Within PET-OMat-S (machine-learned potential), a two-dimensional structure of monoclinic MoReS₄ in C2/m (1-layer slab) (remark: doubtful: it includes the strain energy of another functional's geometry) is found to have a heat of formation of -0.6 eV atom⁻¹.

orthorhombic ordered Cd₀.₆Zn₀.₄Te in Imm2 was studied in PET-OMat-S (machine-learned potential), where its heat of formation equals -0.5 eV atom⁻¹.

Experiment gives TiSi (orthorhombic, Pnma) a formation enthalpy of -39.2 kcal/mol, or -0.85 eV/atom. Within DFT (PBEsol), TiSi in Cmmm is found to have a heat of formation of -0.6 eV atom⁻¹.

tetragonal Mg₃SiO₅ in P4/nmm was studied in DFT (PBE), where its heat of formation equals -2.8 eV atom⁻¹.

Within DFT (PBEsol), monoclinic ordered In₀.₄Ga₀.₄Al₀.₂As₀.₈P₀.₂ in Cm is found to have a heat of formation of -0.3 eV atom⁻¹.

trigonal PbSb₂O₆ in P3̄1m was studied in DFT (PBEsol), where its heat of formation equals -1.5 eV atom⁻¹.

tetragonal CrMo₅Si₂ in P4̄m2 was studied in DFT (LDA) (remark: doubtful: it includes the strain energy of another functional's geometry), where its heat of formation equals -0.3 eV atom⁻¹.

Ta3Nb2C5 in C2/m was studied in DFT (PBEsol), where its heat of formation equals -0.7 eV atom⁻¹.

hexagonal ZrTiInC in P6̄m2 was studied in PET-OMat-S (machine-learned potential), where its heat of formation equals -0.7 eV atom⁻¹.

Ga2AlAsSb2 in Imm2 was studied in PBE+D3(BJ) (remark: doubtful: it includes the strain energy of another functional's geometry), where its heat of formation equals -0.2 eV atom⁻¹.

When Hf0.5Ti0.5O2 (orthorhombic alpha-PbO2 type, disordered, Pbcn) is measured, the formation enthalpy is -3.513 eV/atom (powder, 298 K, oxide-melt solution calorimetry with tabulated oxide enthalpies). Within SevenNet-l3i5 (machine-learned potential), tetragonal ordered Hf₀.₅Ti₀.₅O₂ in P4̄2₁m is found to have a heat of formation of -3.3 eV atom⁻¹.

cubic TiNiSi in F4̄3m was studied in DFT (r2SCAN) (remark: doubtful: it includes the strain energy of another functional's geometry), where its heat of formation equals -0.8 eV atom⁻¹.

Within DFT (r2SCAN), monoclinic HfCoNiSi₂ in C2/m is found to have a heat of formation of -0.7 eV atom⁻¹.

Within PET-OMAD-S (machine-learned potential), cubic Li₃LaAg₄ in Im3̄m is found to have a heat of formation of 0.0 eV atom⁻¹.

Within DFT (LDA), monoclinic ordered Ta₀.₅Nb₁.₅O₅ in Pm (remark: doubtful: it includes the strain energy of another functional's geometry) is found to have a heat of formation of -3.0 eV atom⁻¹.

tetragonal Cs₂InBiBr₄Cl₂ in I4/mmm was studied in PBE+D3(BJ) (remark: doubtful: it includes the strain energy of another functional's geometry), where its heat of formation equals -1.4 eV atom⁻¹.